Computed values

When Ga3AlP4 (Amm2) (at 1.5 GPa) is calculated with DFT (LDA), the calculated min. direct gap is 1.460 eV.
In the lab, unstrained GaN (2H, P63mc) shows a band gap of 3.4 eV. When hexagonal gallium nitride ((0001) plane strained biaxially by +4.5%, remaining dimensions unchanged) is calculated with HSE06@PBE, the calculated min. direct gap is 2.141 eV.
We ran DFT-HSE06 on a sheet of ScSbSeTe2 and found that its calculated min. direct gap is 1.429 eV.
When CaGeH$_2$O$_4$ (#122) (at 9 GPa) is calculated with HSE06@PBE, the calculated min. direct gap is 6.606 eV.
We ran r2SCAN+D3(BJ)-ATM on O$_8$Ti$_3$Zr (#65) and found that its calculated min. direct gap is 2.468 eV.
When M'-LuTaO4 (P2/c) is calculated with DFT-PBEsol, the calculated min. direct gap is 4.266 eV.
When InN$_2$Y (#12) (+1% strain applied along the [100] axis) is calculated with DFT-PBE, the calculated min. direct gap is 0.583 eV.
When AlGaN$_2$ (#156) (-3.6% (0001) biaxial strain) is calculated with HSE06@PBE, the calculated min. direct gap is 3.940 eV.
When AlBNP (#187) ((0001) plane strained biaxially by +1.5%, remaining dimensions unchanged) is calculated with RPBE+D3(BJ), the calculated min. direct gap is 0.799 eV.
When GeO$_6$SnTi$_2$ (#123) is calculated with DFT-HSE06, the calculated min. direct gap is 2.446 eV.
Measurements on BP (F-43m) find a smallest direct gap of 4.25 eV (film, photo- and electroreflectance). When wurtzite BP (P63mc) is calculated with DFT-PBE, the calculated min. direct gap is 2.735 eV.
When carbon dioxide (CO$_2$) (#227) is calculated with DFT-PBEsol, the calculated min. direct gap is 3.973 eV.
When Cu2Se (fluorite, Fm-3m) is measured, the band gap is 1.2 eV (300 K, direct, uncertain). We ran GW (G₀W₀@PBE) on copper(I) selenide (Cu$_2$Se) (#224) and found that its calculated min. direct gap is 2.063 eV.
When GaIn$_3$Se$_2$Te$_2$ (#156) (+1% (0001) biaxial strain) is calculated with DFT-HSE06, the calculated min. direct gap is 0.681 eV.
As measured, MgO2Zn (alloy, P63mc) has a band gap of 4.5 eV (film). We ran PBE+D3(BJ) on MgO$_2$Zn (#115) ((110) plane strained biaxially by -2.4%, remaining dimensions unchanged) and found that its calculated min. direct gap is 2.078 eV.
We ran DFT (LDA) on a freestanding sheet of bismuth chloride (BiCl$_3$) and found that its calculated min. direct gap is 3.313 eV.